DFT results

| compound | symmetry | system | theory | remark | result | experiment |
|---|---|---|---|---|---|---|
| In2AlN3 | #119 | - | PBEsol on HSE06 bands+SOC | - | mobility of holes parallel to the basal plane at T = 300 K 80.89 cm²/(V s); μ_h (∥ c, 300 K) 73.59 cm²/(V s); ⟨μ_h⟩ in the strained plane (300 K) 80.89 cm²/(V s); out-of-plane hole mobility at 300 K (normal to the strain plane) 73.59 cm²/(V s) | - |
| KPbIrH6 | #216 | - | r2SCAN+rVV10 | - | CBM effective mass 0.52 m0 | - |
| AlMoPt6 | #123 | - | PBEsol | - | K_0 270 GPa | - |
| BaCaPdO4 | #10 | - | HSE06 | - | calculated bandgap energy 2.32 eV | - |
| wolframite-type ScTaO4 | P2/c | -1% uniaxial strain along [010] | r²SCAN | without LO-TO splitting | highest optical phonon frequency at Γ 833 cm-1 | - |
| K2TeS2 | #36 | - | r²SCAN | - | lowest zone-centre optic mode frequency (negative when imaginary) 61.99 cm-1 | - |
| SrZn2AlSi | #44 | - | HSE06 | - | calculated bandgap energy 0.00 eV | - |
| VNi3Se4 | #215 | - | vdW-DF-cx | - | formation enthalpy -0.43 eV per atom | - |
| GeCd2Zn3O6 | #146 | - | r²SCAN | - | density 6.032 g/cm3; average nearest-neighbor distance 1.967 angstrom; lattice parameter a 5.693 angstrom; c 17.35 angstrom; mean Ge-site bond distance (CN = 4) 2.175 angstrom | - |
| Hf2CuGe | P4/mmm | - | HSE06 | - | N(E) within ~0.2 eV of E_F 0.582 states/eV per atom; Fermi velocity averaged over the Fermi surface 3.843 10⁵ m/s | - |
| TaP | I41md | - | SevenNet-l3i5 (machine-learned potential) | without LO-TO splitting | highest optical phonon frequency at Γ 328 cm-1 | highest zone-centre phonon = 410.9 cm⁻¹ (non-centrosymmetric body-centred tetragonal (NbAs type), single crystal, 300 K, polarized micro-Raman) |
| CrRh2 | #194 | (11-20) in-plane biaxial strain of +2% | r²SCAN | - | strain perpendicular to the (11-20) plane -0.990 % | - |
| Ca2ScO3Cl | #129 | with the lattice vectors of Sr2ScO3Cl | M06 | - | calculated bandgap energy 6.00 eV | - |
| AuHg2GaTe4 | I-42m | - | r²SCAN | - | formation enthalpy -0.23 eV per atom | - |
| CaLa2Zn | #123 | (100) in-plane biaxial strain of +1.6% | r²SCAN | - | N(E) within ~0.2 eV of E_F 1.092 states/eV per atom; Fermi velocity averaged over the Fermi surface 2.589 10⁵ m/s; ΔE vs. the undeformed cell 2.185 meV atom⁻¹; mean in-plane stress σ_∥ (positive = tensile) 0.632 GPa | - |
| Mg2ZnAs2 | #156 | - | PET-OMat-S (machine-learned potential) | - | formation enthalpy -0.46 eV per atom | - |